Relaxed structures from a DFT study of ZnSe (F-43m) with I on 3.12% of the Se sites (6.9×10²⁰ cm⁻³); periodic array of neutral dopants, at the undoped r2SCAN lattice

They can include metastable forms, forms that only their symmetry keeps from distorting, and reference structures, such as a clean host or a free molecule. Many lattices were held, and may come from another functional.

A doped cell (1 I, 31 Se and 32 Zn atoms), relaxed in r2SCAN on the undoped crystal's lattice:
64
Lattice="11.333 0 0 0 11.333 0 0 0 11.333" pbc="T T T"
Zn 5.659 5.673 0.001
Zn 2.836 8.5 0
Se 1.444 1.398 1.392
Se 7.054 1.439 1.391
Se 4.248 4.255 1.418
Se 9.898 4.279 1.392
Se 1.42 7.085 1.417
Se 7.079 7.086 1.417
Se 4.251 9.915 1.417
Se 9.936 9.892 1.394
Zn 0.187 3.022 2.647
Zn 8.308 11.146 2.646
Zn 2.856 0 2.836
Zn 5.643 2.837 2.834
Zn 2.847 5.683 2.828
Zn 8.497 5.689 2.834
Zn 0 8.477 2.835
Zn 5.65 8.485 2.828
Se 7.053 4.281 4.236
Se 1.444 9.889 4.234
Se 4.25 1.419 4.251
I 9.914 1.418 4.255
Se 1.444 4.278 4.272
Se 4.247 7.086 4.252
Se 9.914 7.084 4.251
Se 7.055 9.89 4.271
Zn 5.641 0 5.671
Zn 2.855 2.834 5.67
Zn 0.001 5.692 5.669
Zn 5.646 5.687 5.68
Zn 2.847 8.487 5.678
Zn 8.499 8.479 5.67
Zn 8.311 3.024 5.858
Zn 0.191 11.144 5.859
Se 1.443 1.439 7.115
Se 7.053 1.402 7.116
Se 4.249 4.253 7.09
Se 9.933 4.282 7.116
Se 1.419 7.086 7.09
Se 7.079 7.085 7.09
Se 4.247 9.914 7.09
Se 9.896 9.891 7.114
Zn 8.496 0.002 8.525
Zn 5.65 2.846 8.523
Zn 11.331 2.836 8.526
Zn 2.835 5.668 8.504
Zn 8.488 5.687 8.523
Zn 0.006 8.486 8.518
Zn 5.663 8.498 8.506
Zn 2.847 11.326 8.518
Se 4.246 1.419 9.919
Se 9.914 1.418 9.919
Se 1.419 4.255 9.92
Se 7.078 4.257 9.922
Se 4.247 7.085 9.917
Se 9.915 7.087 9.922
Se 1.419 9.914 9.917
Se 7.077 9.916 9.921
Zn 0.001 0 11.312
Zn 2.847 2.844 11.322
Zn 8.499 2.836 11.314
Zn 0.01 5.685 11.321
Zn 8.489 8.489 11.323
Zn 5.648 11.327 11.32
